{"compound": "WSSe", "space_group": "Pm", "system": "ε = +2.25% along [001], all other strain components zero", "method": "HSE06@PBE", "calculated band gap [eV]": 1.51, "experimental value": "WSSe (P3m1): optical gap 1.89 eV (film, 1 layer, 4 K, reflectance contrast and photoluminescence)"}
{"compound": "Al₂Cd₃Se₆", "space_group": "R3", "method": "PBEsol", "hole effective mass (harmonic mean over directions) [m₀]": 0.509}